| Compound | Symmetry | Case | Method | Remark | Result | expt. |
|---|---|---|---|---|---|---|
| C4H10N2O4 | P212121 | -1.5% (001) biaxial strain | optB88-vdW | - | calculated electronic band gap 4.76 eV | unstrained C4H10N2O4 (P212121): optical gap 5.1 eV (single crystal, UV-vis absorbance and diffuse reflectance edge) |
| Mo2VSi2 | P4/mbm | - | PBEsol | - | volume per atom 13.8 A^3/atom | - |
| K2BaSnI6 | R3 | at p = 1 GPa | PBEsol | - | electron effective mass 0.95 mₑ | - |
| Ga5Al3P5As3 | Pm | - | r²SCAN | - | heat of formation -0.36 eV per atom | - |
| Ti3Pt2NiSi3 | P3m1 | - | AK13 | - | electron effective mass 0.58 mₑ | - |
| CdMg2Zn2SeTe4 | Cm | - | PET-OMat-S+D3(BJ) (machine-learned potential) | - | lowest optical-branch frequency at the BZ center (negative for an imaginary mode) 18.76 cm-1 | - |
| Pb4SnSe2Te3 | Imm2 | +3% biaxial strain in the (010) plane | PBEsol | - | calculated E_g (direct) 0.360 eV | - |
| CuAl2S3I | Cm | - | HSE06 | - | calculated electronic band gap 2.80 eV | - |
| Cs4Ge2Cl4IBr3 | Amm2 | - | rSCAN | - | directionally averaged hole effective mass (harmonic mean) 0.289 mₑ; 50th-percentile optical transition energy 6.245 eV | - |
| TaMoSi2C4 | P3m1 | - | vdW-DF3-opt1 | - | calculated electronic band gap 0.00 eV | - |
| CdHg3Zn3Se7 | R3m | - | WC | doubtful: it includes the strain energy of another functional's geometry | heat of formation -0.42 eV per atom | - |
| CsLiInBi | R3m | - | PBEsol | - | crystal density 5.335 g/cm3; average nearest-neighbour interatomic distance 3.137 angstrom; a-axis lattice constant 4.820 angstrom; cell length c 21.51 angstrom; Li-site bond length averaged over the 6 nearest neighbours 2.928 angstrom | - |
| K3TaSeTe3 | R3m | uniaxial strain ∥ [0001]: +1% | r²SCAN | - | volume per atom 38.3 A^3/atom | - |
| LiLaO2 | R-3m | - | sX-LDA | - | calculated electronic band gap 5.06 eV | - |
| NpGa3 | P4/mmm | uniaxial strain ∥ [110]: +1.5% | r²SCAN | not the ground state | magnetic moment per atom 0.00 μ_B/atom | - |
| ZnMnO3 | Cmcm | - | PBEsol | without LO-TO splitting | ω_max(Γ) 926 cm-1 | - |
| Cs2Te3 | Cmc21 | uniaxial strain ∥ [100]: +1% | r²SCAN | - | a-axis lattice constant 8.796 angstrom; unit cell dimension b 12.30 angstrom; cell length c 8.740 angstrom; crystal density 4.558 g/cm3; average nearest-neighbour interatomic distance 3.222 angstrom; distance from cesium to the closest atom in its first coordination shell 3.837 angstrom | - |
| Ag4AlGa3Te8 | C2 | - | HSE06 | - | crystal density 5.685 g/cm3; average nearest-neighbour interatomic distance 2.677 angstrom; a-axis lattice constant 9.018 angstrom; unit cell dimension b 12.13 angstrom; cell length c 9.017 angstrom; lattice parameter β (conventional cell) 90.00 deg | - |
| Mn3MoO6 | R-3 | - | optB88-vdW+U | - | directionally averaged hole effective mass (harmonic mean) 1.962 mₑ; largest local spin magnetic moment μ_spin 4.578 μ_B; 50th-percentile optical transition energy 4.121 eV | - |
| Ti2ZrSeTe5 | P3m1 | same cell size and shape as Hf2ZrSeTe5 | r2SCAN+D3(BJ) | - | electronic DOS in a window of about ±0.2 eV centered on the Fermi energy 0.371 states/eV per atom | - |
| C10H10F4N2Pt | C2/m | - | HSE06+D3(BJ) | - | calculated electronic band gap 1.67 eV | - |
| FeCo2Sn | P4/mmm | ε_biax = +1.6% in the (001) plane, all other strains zero | PBEsol+DMFT | - | largest paramagnetic-state d-shell local moment at long times 2.593 μ_B; max. instantaneous d moment 2.773 μ_B | - |
| B3P2As | Pmm2 | at p = 16 GPa | PBEsol | without LO-TO splitting | ω_max(Γ) 874 cm-1 | - |
| Ag2HgGeSOTe2 | P1 | -0.5% biaxial strain in the (001) plane | PBEsol | - | calculated electronic band gap 0.00 eV | - |
| CN2OSe2 | P212121 | - | rev-vdW-DF2 | - | volume per atom 18.2 A^3/atom | - |
| fluorite-type germanium oxide | - | - | r2SCAN+D3(BJ) | - | volume per atom 8.9 A^3/atom | GeO2 (P42/mnm): volume 9.26 Å³/atom (diffraction) |
| KScSiSe2S2 | P21 | - | r²SCAN | - | calculated E_g (direct) 2.251 eV | - |
| B3Al5As3P5 | R3m | - | r²SCAN | - | electron effective mass 0.25 mₑ | - |
| RhAl2 | Fm-3m | - | PET-MAD-S 1.6 (machine-learned potential) | - | heat of formation -0.67 eV per atom | - |
| F (fluorine) | R-3m | at p = 8 GPa | vdW-DF2 | - | electron effective mass 0.93 mₑ | - |
| Sn4Ge10SiC | P1 | ε_biax = -2.25% in the (001) plane, all other strains zero | r²SCAN | - | strain energy per atom 13.61 meV/atom; average of the two in-plane principal stresses (tension taken as positive) -4.162 GPa | - |
| CaPb2Hf3O9 | Cmmm | at p = 1.5 GPa | HSE06 | - | calculated E_g (direct) 4.292 eV | - |